{"compound": "Mn5Ge3", "space_group": "P6_3/mcm", "method": "r²SCAN", "largest atomic magnetic moment [μ_B]": 3.45, "magnetisation μ_0M [T]": 1.597, "abs((N_↑ − N_↓)/(N_↑ + N_↓)) at E_F [%]": 8, "energy gain of the FM state over the most stable alternative spin configuration [meV per magnetic atom]": 14, "observed": "ordered moment = 2.6 μB (hexagonal D8_8 Mn5Si3-type, for Mn, magnetometry), saturation magnetisation = 1.24 T"}
{"compound": "Mn5Ni8Sn3", "space_group": "R-3m", "method": "r²SCAN", "largest atomic magnetic moment [μ_B]": 3.82, "magnetisation μ_0M [T]": 1.25, "abs((N_↑ − N_↓)/(N_↑ + N_↓)) at E_F [%]": 34, "energy gain of the FM state over the most stable alternative spin configuration [meV per magnetic atom]": 10}
{"compound": "MoFeP", "space_group": "Pnma", "method": "r²SCAN", "remark": "the magnetic order is undecided", "largest atomic magnetic moment [μ_B]": 0.44, "magnetisation μ_0M [T]": 0.00, "abs((N_↑ − N_↓)/(N_↑ + N_↓)) at E_F [%]": 0.00, "energy gain of the FM state over the most stable alternative spin configuration [meV per magnetic atom]": -4}
{"compound": "Co2Ru3Ga3", "space_group": "R3m", "method": "r²SCAN", "largest atomic magnetic moment [μ_B]": 1.64, "magnetisation μ_0M [T]": 0.00, "abs((N_↑ − N_↓)/(N_↑ + N_↓)) at E_F [%]": 0.00, "energy gain of the FM state over the most stable alternative spin configuration [meV per magnetic atom]": -56}
{"compound": "Mn3Co4Al", "space_group": "Im-3m", "method": "r²SCAN", "largest atomic magnetic moment [μ_B]": 2.97, "magnetisation μ_0M [T]": 1.55, "abs((N_↑ − N_↓)/(N_↑ + N_↓)) at E_F [%]": 89, "energy gain of the FM state over the most stable alternative spin configuration [meV per magnetic atom]": 65}
{"compound": "Mn3FeCo4", "space_group": "P4/mmm", "method": "r²SCAN", "largest atomic magnetic moment [μ_B]": 3.13, "magnetisation μ_0M [T]": 2.17, "abs((N_↑ − N_↓)/(N_↑ + N_↓)) at E_F [%]": 79, "energy gain of the FM state over the most stable alternative spin configuration [meV per magnetic atom]": 86}
{"compound": "Co3InSn2", "space_group": "P6/mmm", "method": "GGA-PBEsol", "remark": "the magnetic order is undecided", "largest atomic magnetic moment [μ_B]": 0.30, "magnetisation μ_0M [T]": 0.10, "abs((N_↑ − N_↓)/(N_↑ + N_↓)) at E_F [%]": 64, "energy gain of the FM state over the most stable alternative spin configuration [meV per magnetic atom]": 0.0}
{"compound": "ZrNbTe4", "space_group": "C2/m", "method": "r2SCAN+rVV10", "remark": "the magnetic order is undecided", "largest atomic magnetic moment [μ_B]": 0.10, "magnetisation μ_0M [T]": 0.01, "abs((N_↑ − N_↓)/(N_↑ + N_↓)) at E_F [%]": 13, "energy gain of the FM state over the most stable alternative spin configuration [meV per magnetic atom]": 0.0}
{"compound": "Mn2Fe3Ga3", "space_group": "Pmmm", "method": "r²SCAN", "largest atomic magnetic moment [μ_B]": 3.15, "magnetisation μ_0M [T]": 1.518, "abs((N_↑ − N_↓)/(N_↑ + N_↓)) at E_F [%]": 21, "energy gain of the FM state over the most stable alternative spin configuration [meV per magnetic atom]": 29}
{"compound": "Zr5VC3", "space_group": "C2/m", "method": "r²SCAN", "largest atomic magnetic moment [μ_B]": 0.98, "magnetisation μ_0M [T]": 0.00, "abs((N_↑ − N_↓)/(N_↑ + N_↓)) at E_F [%]": 0.00, "energy gain of the FM state over the most stable alternative spin configuration [meV per magnetic atom]": -39}
{"compound": "Ni2GaO2(BO3)", "space_group": "Pbam", "method": "r2SCAN+U", "largest atomic magnetic moment [μ_B]": 1.70, "magnetisation μ_0M [T]": 0.00, "energy gain of the FM state over the most stable alternative spin configuration [meV per magnetic atom]": -5}
{"compound": "CaNi4O8", "space_group": "R-3m", "method": "r2SCAN+U", "largest atomic magnetic moment [μ_B]": 1.68, "magnetisation μ_0M [T]": 0.00, "energy gain of the FM state over the most stable alternative spin configuration [meV per magnetic atom]": -3}
{"compound": "CoBe3", "space_group": "I4/mmm", "method": "r2SCAN+rVV10", "largest atomic magnetic moment [μ_B]": 1.07, "magnetisation μ_0M [T]": 0.35, "abs((N_↑ − N_↓)/(N_↑ + N_↓)) at E_F [%]": 99, "energy gain of the FM state over the most stable alternative spin configuration [meV per magnetic atom]": 13}
{"compound": "TiW", "space_group": "Cmmm", "method": "r²SCAN", "remark": "the magnetic order is undecided", "largest atomic magnetic moment [μ_B]": 0.10, "magnetisation μ_0M [T]": 0.05, "abs((N_↑ − N_↓)/(N_↑ + N_↓)) at E_F [%]": 3, "energy gain of the FM state over the most stable alternative spin configuration [meV per magnetic atom]": 0.0}
{"compound": "Ba2CuO3", "space_group": "Immm", "method": "r²SCAN", "largest atomic magnetic moment [μ_B]": 0.41, "magnetisation μ_0M [T]": 0.00, "energy gain of the FM state over the most stable alternative spin configuration [meV per magnetic atom]": -51}
{"compound": "Zr2Ag3", "space_group": "P4/nmm", "method": "r²SCAN", "largest atomic magnetic moment [μ_B]": 0.32, "magnetisation μ_0M [T]": 0.00, "abs((N_↑ − N_↓)/(N_↑ + N_↓)) at E_F [%]": 0.00, "energy gain of the FM state over the most stable alternative spin configuration [meV per magnetic atom]": -4}
{"compound": "Y3Zr2N4", "space_group": "P-3m1", "method": "r²SCAN", "largest atomic magnetic moment [μ_B]": 0.12, "magnetisation μ_0M [T]": 0.00, "abs((N_↑ − N_↓)/(N_↑ + N_↓)) at E_F [%]": 0.00}
{"compound": "Mn6CoRu", "space_group": "Cmmm", "method": "r²SCAN", "largest atomic magnetic moment [μ_B]": 3.64, "magnetisation μ_0M [T]": 0.96, "abs((N_↑ − N_↓)/(N_↑ + N_↓)) at E_F [%]": 3, "energy gain of the FM state over the most stable alternative spin configuration [meV per magnetic atom]": -286}